Compound, Symmetry, Method, Superconducting temperature by isotropic Eliashberg theory [K], measured
trigonal CoTe₂, "P3̄m1, trigonal", isotropic Eliashberg theory in r2SCAN, 0.7, -
KMg2Hg2, I4/mmm, isotropic Eliashberg theory in PBEsol, 0.3, -
tetragonal SnP, -, isotropic Eliashberg theory in r2SCAN, 0.2, SnP (Fm-3m): superconducting temperature = 2.8 K
hexagonal YbMgGa₄, "P6̄m2, hexagonal", isotropic Eliashberg theory in PBEsol, 0.0, -
rhombohedral Li₂Cu₃Si, "R3̄m, rhombohedral", isotropic Eliashberg theory in PBEsol, 0.5, -
cubic Li₂CuPb, "F4̄3m, cubic", isotropic Eliashberg theory in PBEsol, 0.0, -
NaCl-type PaP, -, isotropic Eliashberg theory in PBEsol, 0.0, -
rhombohedral Ta₂V₃Os, "R3̄m, rhombohedral", isotropic Eliashberg theory in PBEsol, 0.3, -
trigonal Ti₂Hg₂C, "P3̄m1, trigonal", isotropic Eliashberg theory in PBEsol, 0.0, -
cubic PtGa, "P2₁3, cubic", isotropic Eliashberg theory in PBEsol, 0.0, superconducting temperature = 1.74 K (B20)
hexagonal ThHg₃, "P6₃/mmc, hexagonal", isotropic Eliashberg theory in PBEsol, 0.2, -
cubic Cu₄CdIn, "F4̄3m, cubic", isotropic Eliashberg theory in PBEsol, 0.2, -
Ra3Mg2Hg, P4/mmm, isotropic Eliashberg theory in PBEsol, 0.0, -
cubic Rh₃H₈, "Pm3̄m, cubic", isotropic Eliashberg theory in PBEsol, 9.4, -
D019 MgCd3, P63/mmc, isotropic Eliashberg theory in PBEsol, 0.0, superconducting temperature = 0.185 K (DO_19)
tetragonal Sc₂Os, "I4/mmm, tetragonal", isotropic Eliashberg theory in PBEsol, 0.0, -